Simulation summary

crystal  space group  system  method  remark  result  measured
rhombohedral GeSb2Se2Te2  R-3m  (0001) plane strained biaxially by +3%, remaining dimensions unchanged  r²SCAN+rVV10  -  calculated VBM–CBM gap 0.00 eV  -
CuAgInSn  P3m1  +2% biaxial strain in the (10-10) plane  MACE-MPA-0 (machine-learned potential)  -  E_strain 3.577 meV/atom; half-trace of the in-plane stress tensor (compression negative) 1.252 GPa  -
orthorhombic AlGa2N3 (aluminum gallium nitride)  Imm2  -  PBE0@PBE  -  calculated smallest direct gap 4.424 eV  AlGa2N3 (alloy, P63mc): band gap 4.09 eV (film, photoluminescence peak)
WC-type CMo  -  +1.5% [1-100]/[11-20] shear strain  DFT (PBE)  without LO-TO splitting  highest optical phonon frequency at Γ 592 cm^-1  -
orthorhombic C4Ge2HfSi5  Pmm2  -1.6% equibiaxial strain in (100)  DFT (PBE)  -  length of lattice vector a 3.421 Å; b-axis length 3.339 Å; c-axis lattice parameter 14.87 Å; ρ_calc 5.009 g/cm^3; mean nearest-neighbour (NN) spacing 2.035 Å; shortest Ge–neighbor distance in the first coordination shell 2.288 Å  -
monoclinic BaGa2As2 (barium gallium arsenide)  P2_1/c  +2.4% equibiaxial strain in (001)  PET-OMat-S (machine-learned potential)  -  E_strain 5.013 meV/atom; half-trace of the in-plane stress tensor (compression negative) 1.165 GPa  -
monoclinic CdH2O2  Cm  -  DFT-LDA  -  atomic volume 9.2 Å^3/atom  volume 9.85 Å³/atom (diffraction)
cubic BaSrTi2O6 (barium strontium titanium oxide)  Fm-3m  -  DFT (PBEsol)  -  atomic volume 12.3 Å^3/atom  -
orthorhombic Pb3HfSn2O9 (lead hafnium tin oxide)  Cmmm  -  LAK  doubtful  directionally averaged hole effective mass (harmonic mean) 1.791 m₀  -
trigonal Al2NP  P3m1  +1% equibiaxial strain in (11-20)  DFT (PBE)  without LO-TO splitting  highest optical phonon frequency at Γ 617 cm^-1  -
FeSi-type CoSi  -  -4.5% equibiaxial strain in (001)  PET-OMat-S+D3(BJ) (machine-learned potential)  -  E_strain 65.74 meV/atom; half-trace of the in-plane stress tensor (compression negative) -23.56 GPa  -
trigonal Ga5AlAs6 (gallium aluminum arsenide)  P31m  -  GFN1-xTB (tight binding)  -  atomic volume 23.6 Å^3/atom  -
rhombohedral ordered Sn2.5Ge0.5C2  R3m  -  PET-MAD-S 1.6 (machine-learned potential)  doubtful: it relaxed to a cell whose proportions differ from the given one's by over 8%  ΔEf 0.72 eV atom⁻¹  -
orthorhombic O2Si  C222_1  +1% equibiaxial strain in (001)  DFT (r2SCAN)  -  length of lattice vector a 4.993 Å; b-axis length 8.933 Å; c-axis lattice parameter 8.210 Å; ρ_calc 2.180 g/cm^3; mean nearest-neighbour (NN) spacing 1.608 Å; shortest O–neighbor distance in the first coordination shell 1.603 Å  O2Si (C2221): a = 5.034, b = 8.755, c = 8.212 Å (diffraction, on the paper's own axes); unstrained O2Si (α-tridymite, C2221): density 2.26 g/cm³ (natural mineral)
rhombohedral Ca2ClN  R-3m  -1% axial strain in the [0001] direction  DFT (PBEsol)  -  calculated VBM–CBM gap 2.22 eV  -
orthorhombic Ag2S (silver sulfide)  Cmcm  +1.5% axial strain in the [100] direction  MACE-MPA-0+D3(BJ) (machine-learned potential)  doubtful: it relaxed to a cell whose proportions differ from the given one's by over 8%  atomic volume 19.1 Å^3/atom  unstrained Ag2S (P21/c): volume 17.97 Å³/atom (diffraction)